Simulation summary

- Ta₂GaC MAX phase, under biaxial strain of +1% in the (0001) plane: r2SCAN meta-GGA density of states within about 0.2 eV of the Fermi level 0.382 states/eV per atom, energy relative to the unstrained cell 2.510 meV/atom, mean in-plane stress, positive in tension 2.695 GPa
- cubic Nb₃Sn, under biaxial strain of -3% in the (110) plane: r2SCAN meta-GGA volume 18.2 Å³/atom [measured: unstrained Nb3Sn (Pm-3n): volume 18.49 Å³/atom (diffraction)]